cadmium diarsenide (CdAs2) (space group I4122, No. 98), pressure: 4.5 GPa / GGA-PBEsol / K_0: 66 GPa
Zr2AgGa (space group P4/mmm) / HSE06 / ΔE_f: -0.31 eV per atom
Ba2GaO3Cl (space group P4/nmm, No. 129) / r²SCAN+D3(BJ) / CBM effective mass: 0.39 m₀
HfThI8 (space group I-4m2, No. 119) / PET-MAD-S 1.6 (machine-learned potential) / ΔE_f: -1.32 eV per atom
MnP-type tungsten phosphide (space group Pnma, No. 62), +1% equibiaxial strain in (010) / HSE06 / atomic volume: 14.5 Å³/atom [measured: unstrained WP (Pnma): volume 14.39 Å³/atom (diffraction)]
BaTiAs2 (space group P63/mmc, No. 194), +1.2% equibiaxial strain in (0001) / r²SCAN (remark: without LO-TO splitting) / ω_max(Γ): 250 cm⁻¹
Mg3HgTe4 (space group P-43m, No. 215), uniaxial strain ∥ [001]: +3%, transverse dimensions constant / r²SCAN (remark: without LO-TO splitting) / ω_max(Γ): 260 cm⁻¹
ScB3As4 (space group P-4m2, No. 115) / GGA-PBEsol / ρ: 4.891 g/cm3 / average nearest-neighbor distance: 2.137 Å / length of lattice vector a: 3.335 Å / lattice parameter c: 11.51 Å / average distance from the Sc site to its 4 nearest neighbors: 2.719 Å
NiAuBi2 (space group P-3m1) / GGA-PBEsol (remark: doubtful) / ⟨v_F⟩: 6.225 10⁵ m/s
SrZrO3 (space group R-3c) / HSE06 / ρ: 5.423 g/cm3 / average nearest-neighbor distance: 2.179 Å / length of lattice vector a: 5.826 Å / lattice parameter c: 14.18 Å / average distance from the Zr site to its 6 nearest neighbors: 2.091 Å [measured: SrZrO3 (Pnma): density 5.48 g/cm³]
Au2CrO2 (space group P-3m1), +1% biaxial strain in the (0001) plane, other dimensions held / MS-PBEl (remark: doubtful) / N(E) within ~0.2 eV of E_F: 0.362 states/eV per atom
Ti2CuIn (space group P4/mmm, No. 123) / GGA-PBEsol / ΔE_f: -0.12 eV per atom
KIn3Br4 (space group Cmmm) / rev-vdW-DF2 / ΔE_f: -1.16 eV per atom
SrPdAuGe2 (space group F222, No. 22) / r²SCAN / N(E) within ~0.4 eV of E_F: 0.425 states/eV per atom / highest Γ-point phonon frequency of the simulation cell: 203.9 cm⁻¹
WRuNi2 (space group P4/mmm, No. 123) / r²SCAN / 300 K lattice-scattering resistivity in the basal plane: 20.62 μΩ-cm / phonon-induced electrical resistivity in the c direction at room temperature: 18.57 μΩ-cm / electron-phonon coupling constant λ: 0.333 / electron mean free path at room temperature: 7.647 nm
VSe (space group P63/mmc), -2.4% biaxial strain in the (0001) plane / GGA-PBEsol (remark: not the ground state; without LO-TO splitting) / ω_max(Γ): 259 cm⁻¹
In2GaAl3As4Sb2 (space group Cm, No. 8) / GGA-PBEsol / atomic volume: 26.5 Å³/atom
Ag2ScF5 (space group Immm, No. 71) / r²SCAN / atomic volume: 14.4 Å³/atom
Mg3CdAt8 (space group I-42m, No. 121) / rVV10 / K_0: 16 GPa
MgHfZnGa (space group Pmmm, No. 47), +1.5% equibiaxial strain in (010) / AM05 / atomic volume: 17.4 Å³/atom
CdGePAs (space group I212121) / HSE06 / computed band gap: 1.08 eV
AgAlSn (space group F-43m, No. 216) / HSE06 / atomic volume: 22.0 Å³/atom
CsRbK2I4 (space group P2/m, No. 10) / PET-OMat-S+D3(BJ) (machine-learned potential) / lowest zone-center optical phonon frequency (negative if imaginary): 22.02 cm⁻¹
lanthanum tantalate (LaTaO4) (space group I41/a, No. 88) / GGA-PBEsol / lowest zone-center optical phonon frequency (negative if imaginary): 57.93 cm⁻¹